Computed values

formula; symmetry; case; functional; remark; result; expt.
Ba2GaVO6; Fm-3m; on the lattice of Ba2GaTaO6; HSE06; -; calculated smallest direct gap 2.749 eV; -
trigonal YAgSeS; P3m1; -; rMS-RPBEl; -; calculated smallest direct gap 1.935 eV; -
hexagonal BaCaS₂; P6₃/mmc; -; HISS; -; calculated smallest direct gap 4.087 eV; -
orthorhombic Ta₂O₅; Cmmm; -; B3PW91; -; calculated smallest direct gap 4.450 eV; Ta2O5 (Amm2): band gap = 4.0 eV (powder, diffuse reflectance)
tetragonal In₂AlN₃; I4̄m2; +1.5% biaxial strain in the (001) plane; GLLB-SC; -; calculated smallest direct gap 1.316 eV; -
monoclinic K₂Cd₂SSe₂; C2/m; -; r2SCAN+SOC; -; calculated smallest direct gap 1.785 eV; -
orthorhombic Ba₂SiS₄; Ama2; -; HSE06; -; calculated smallest direct gap 4.329 eV; -
monoclinic Mo₃WO₁₂; Cm; -2.4% biaxial strain in the (001) plane; vdW-DF; -; calculated smallest direct gap 0.494 eV; -
SrHfN2; P4/nmm; -; evGW0@r2SCAN; -; calculated smallest direct gap 2.753 eV; -
3R-AgGaO₂; -; at 5 GPa; r2SCAN; -; calculated smallest direct gap 2.425 eV; AgGaO2 (Pna21) at ambient pressure: band gap = 2.19 eV (powder)
Cd6HgS6Se; R3m; -; r2SCAN; -; calculated smallest direct gap 0.783 eV; -
orthorhombic Ga₃Al₂P₅; Imm2; on the lattice of Ga3Al2As5; LDA; -; calculated smallest direct gap 1.222 eV; -
MgTe; R3m; -; B3LYP; -; calculated smallest direct gap 3.715 eV; MgTe (F-43m): band gap = 3.5 eV (quoted in the Experimental column of Table 1)
AgI; Cmme; -; PBEsol+D3(BJ)-ATM; doubtful: it relaxed to a cell whose proportions differ from the given one's by over 8%; calculated smallest direct gap 2.077 eV; AgI (P63mc): band gap = 2.8 eV
tetragonal MgZnO₂; P4̄m2; at 1.5 GPa; GW (G0W0 from r2SCAN); -; calculated smallest direct gap 4.178 eV; MgZnO2 (alloy, P63mc): band gap = 4.5 eV (film)
triclinic MgZn₂In₂Se₆; P1; -; optB86b-vdW; -; calculated smallest direct gap 0.948 eV; -
hexagonal BeZn₂SeTe₂; P6₃mc; -; HSE06; -; "calculated smallest direct gap 1.790 eV; hole mass (harmonic mean over directions) 0.312 m_e"; -
rhombohedral CrNiO₃; R3̄; -; HSE06; doubtful; calculated smallest direct gap 2.135 eV; -
tetragonal Bi₂VSbO₈; I4̄; -; DD-r2SCANH; -; calculated smallest direct gap 3.949 eV; -
tetragonal Ga₆As₅Sb; P4̄m2; -; HSE06; -; calculated smallest direct gap 1.016 eV; -
tetragonal Bi₂O₂Te; I4/mmm; -; HISS; -; calculated smallest direct gap 2.033 eV; -
triclinic CuAgIn₂Se₂Te₂; P1; +2.25% shear strain between [010] and [100]; BEEF-vdW; doubtful: the gap is so narrow that the bands may be crossed or inverted; calculated smallest direct gap 0.038 eV; -
trigonal K₄SeSO₆; P3m1; -3% biaxial strain in the (0001) plane; LDA; -; calculated smallest direct gap 4.306 eV; -
monoclinic Li₂HgSiS₃Se; Cm; -; GW (G0W0 from PBE); -; calculated smallest direct gap 2.950 eV; -